Computed values

Zr2ZnAl (Pmmm) by GAM (remark: without LO-TO splitting) => top zone-centre optical mode 323 cm^-1
CoIrZr (#74) by PET-OMat-S (machine-learned potential) (remark: without LO-TO splitting) => top zone-centre optical mode 288 cm^-1
C18H12ClN3O3 (#2), under 8 GPa by HSE06+D3(BJ) (remark: without LO-TO splitting) => top zone-centre optical mode 3394 cm^-1
CH3SiNO (#62), under 4 GPa by HSE06+D3(BJ) (remark: without LO-TO splitting) => top zone-centre optical mode 2414 cm^-1
FeGaNNi2 (#123) by DFT-PBEsol (remark: without LO-TO splitting) => top zone-centre optical mode 628 cm^-1
SbAlPAs (Cm) by MACE-MPA-0 (machine-learned potential) (remark: without LO-TO splitting) => top zone-centre optical mode 385 cm^-1
Au3NiPt3Sn (#38) by SevenNet-l3i5 (machine-learned potential) (remark: without LO-TO splitting) => top zone-centre optical mode 161 cm^-1
Mo2Se8TaW (#156) by r2SCAN+D3(BJ) (remark: without LO-TO splitting) => top zone-centre optical mode 349 cm^-1
Cd2S3SeSn2 (#25) by DFT-PBEsol (remark: without LO-TO splitting) => top zone-centre optical mode 252 cm^-1
AgGa2S3I (Cm) by DFT-PBEsol (remark: without LO-TO splitting) => top zone-centre optical mode 367 cm^-1
CuF6Rb (#166) by optB88-vdW (remark: without LO-TO splitting) => top zone-centre optical mode 590 cm^-1
C2N2NbTi3 (#160) by PET-OMat-S (machine-learned potential) (remark: without LO-TO splitting) => top zone-centre optical mode 657 cm^-1
Ba2MgNRu (#123) by DFT-HSE06 (remark: without LO-TO splitting) => top zone-centre optical mode 595 cm^-1
AgF2K (#51) by SevenNet-0 (machine-learned potential) (remark: without LO-TO splitting) => top zone-centre optical mode 283 cm^-1
Ca2NbO4 (#139) by MACE-MPA-0 (machine-learned potential) (remark: without LO-TO splitting) => top zone-centre optical mode 636 cm^-1
Cu2Nb (#191) by MACE-MPA-0 (machine-learned potential) (remark: without LO-TO splitting) => top zone-centre optical mode 226 cm^-1
Cu3V (#194) by DFT-HSE06 (remark: not the ground state; without LO-TO splitting) => top zone-centre optical mode 254 cm^-1
Hg2NaSb2Tl (#164) by vdW-DF2 (remark: without LO-TO splitting) => top zone-centre optical mode 101 cm^-1
CaLaSn4 (#216) by DFT-HSE06 (remark: without LO-TO splitting) => top zone-centre optical mode 143 cm^-1
Ir2NiPt (#25) by MACE-MPA-0 (machine-learned potential) (remark: without LO-TO splitting) => top zone-centre optical mode 192 cm^-1
As3B3In2Sb2 (#44) by PET-OMat-S (machine-learned potential) (remark: without LO-TO splitting) => top zone-centre optical mode 596 cm^-1
CO2 (Cmce) by r2SCAN+rVV10 (remark: without LO-TO splitting) => top zone-centre optical mode 2387 cm^-1; vs expt.: CO2 (alpha-CO2 (cubic), Pa-3): highest zone-centre phonon = 2344 cm⁻¹ (film, 65 K, infrared transmission spectroscopy)
Hg2SeTe3Zn2 (#115) by Stillinger-Weber (force field) (remark: without LO-TO splitting) => top zone-centre optical mode 299 cm^-1
Au5CaGa2 (#71) by MACE-MPA-0 (machine-learned potential) (remark: without LO-TO splitting) => top zone-centre optical mode 195 cm^-1